C6H10N8O5 (P-1): theory against experiment

Volume
- calculated, r2SCAN+rVV10: 8.55 Å³/atom
- lab: 8.95 Å³/atom (150 K, diffraction)